First-principles data

Within AK13, gamma-indium monoselenide (shear strain of +1.5% between the [1-100] and [0001] directions) is found to have a calculated smallest direct gap of 1.640 eV. Measurements on unstrained InSe (rhombohedral, R3m) find a smallest direct gap of 1.35 eV.
rhombohedral RbTlO2 (space group #166) (in the RbLaO2 lattice) was studied in optB88-vdW, where its electron effective mass equals 0.23 electron masses.
MgY3O (space group Pm-3m) was studied in r²SCAN, where its density of states within about 0.2 eV of the Fermi level equals 0.452 states/eV per atom, its Drude plasma energy (mean over directions) equals 2.988 eV and its resistivity times mean free path, ρλ (mean over directions) equals 23.69 10⁻¹⁶ Ω m².
ScAlN2 (space group Pmmn) was studied in revPBE0+SOC, where its calculated band gap equals 2.69 eV.
CuAg2C3N3S3 (space group Cm) (+3.6% biaxial strain in the (001) plane, other dimensions held) was studied in PET-OMAD-S (machine-learned potential), where its energy relative to the unstrained cell equals 9.330 meV/atom and its mean in-plane stress, positive in tension equals 1.907 GPa.
Within r2SCAN+SOC, trigonal silver indium sulfide (space group #156) (in the AgInSe2 lattice) (remark: doubtful: a control may not isolate what it is meant to, or may not be quite as described) is found to have a density of states within about 0.2 eV of the Fermi level of 0.183 states/eV per atom.
Within HSE06, orthorhombic ordered Ta1.5Nb2.5Au (space group #38) is found to have a volume of 17.7 Å³ per atom.
trigonal InMnGaF6 (space group #149) was studied in PET-OMat-S (machine-learned potential), where its elastic constant C44 equals 9.78 GPa, its Poisson's ratio (Hill average) equals 0.337, its longitudinal speed of sound in a polycrystal equals 3.589 km/s, its transverse speed of sound in a polycrystal equals 1.780 km/s and its elastic Debye temperature equals 229.8 K.
tetragonal RuWCN (space group #109) was studied in r2SCAN+SOC, where its density of states within about 0.2 eV of the Fermi level equals 0.566 states/eV per atom.
rhombohedral ordered Cd0.25Hg0.75Te (space group #160) was studied in Stillinger-Weber (force field) (remark: without LO-TO splitting), where its highest zone-center phonon equals 198 cm⁻¹.
Within PBEsol, monoclinic ordered Cd0.25Hg0.75S0.25Se0.75 (space group #6) is found to have a formation energy of -0.29 eV per atom.
Within rMS-RPBEl, trigonal ordered Ba0.5Sr0.5AlGaO4 (space group #147) (remark: doubtful) is found to have a hole mass (harmonic mean over directions) of 2.522 m_e.
InGaS2 (space group R3m) (-0.5% uniaxial strain along [0001]) was studied in HSE06+D3(BJ) (remark: without LO-TO splitting), where its highest zone-center phonon equals 350 cm⁻¹.
Within MACE-MPA-0 (machine-learned potential), Zn2Ga2O5 (space group R3m) (+3% biaxial strain in the (10-10) plane, other dimensions held) is found to have a lowest optical phonon at the zone centre (negative if imaginary) of 48.91 cm⁻¹.
Within DD-RSH-CAM+SOC, TiO2 (space group Pmmn) is found to have a calculated smallest direct gap of 6.199 eV. Measurements on TiO2 (anatase, I41/amd) find a smallest direct gap of 3.98 eV (experiment quoted from earlier work).
ZrRh2Li (space group P4/mmm) was studied in PBEsol, where its lowest optical phonon at the zone centre (negative if imaginary) equals 121.7 cm⁻¹.
Cd2Fe3Si (space group R-3m) (+2.4% biaxial strain in the (0001) plane, other dimensions held) was studied in PBEsol, where its magnetic moment equals 1.02 μB per atom.
LaZnN (space group P42/mmc) (on the lattice of LaNiN) was studied in r²SCAN, where its calculated band gap equals 0.00 eV.
Within PBEsol, Na4BrF3 (space group Pm-3m) is found to have a formation energy of -2.24 eV per atom.
Ti2CuAg3 (space group P-6m2) (+0.75% biaxial strain in the (11-20) plane) was studied in r²SCAN, where its lattice constant a equals 4.576 Å, its lattice constant c equals 5.366 Å, its density equals 8.298 g/cm³, its mean distance to the nearest neighbour equals 2.605 Å, its shortest distance from Cu to its first shell of neighbours equals 2.628 Å and its longest distance from Cu to its first shell of neighbours equals 2.959 Å.
K2YInO4 (space group P2/m) was studied in r2SCAN+D3(BJ), where its lowest optical phonon at the zone centre (negative if imaginary) equals 110.7 cm⁻¹, its mean electronic relative permittivity equals 3.495 and its long-wavelength refractive index (mean over directions) equals 1.869.
rhombohedral CaBi2SnO6 (space group #146) was studied in HSE12, where its volume equals 15.0 Å³ per atom.
Within WC, monoclinic Sr2CAs2ClBr (space group #8) is found to have a volume of 28.6 Å³ per atom.
orthorhombic AuSnSb2 (space group #65) (under 2 GPa pressure) was studied in TM (remark: doubtful), where its density of states within about 0.2 eV of the Fermi level equals 0.431 states/eV per atom.